{"compound": "Ca3SiO", "space_group": "Imma", "system": "biaxially strained by -4.5% in the (010) plane", "experiment": "unstrained Ca3SiO (Pnma): volume = 20.98 Å³/atom (diffraction)", "method": "GGA-PBEsol", "volume [Å³/atom]": 18.9}
{"compound": "Bi4Sc5Se", "space_group": "I4/m", "method": "PET-OMAD-S (machine-learned potential)", "volume [Å³/atom]": 24.9}
{"compound": "C4H12F4O2S2Sn2", "space_group": "P-1", "system": "at 3 GPa", "experiment": "C4H12F4O2S2Sn2 (P-1) at ambient pressure: volume = 11.90 Å³/atom (100 K, diffraction)", "method": "r²SCAN+D3(BJ)", "volume [Å³/atom]": 9.9}
{"compound": "β-mercury sulfide", "space_group": "F-43m", "system": "uniaxial strain ε = -1.2% along [111]", "experiment": "unstrained HgS (F-43m): volume = 25.05 Å³/atom (diffraction)", "method": "DFT-LDA", "volume [Å³/atom]": 24.2}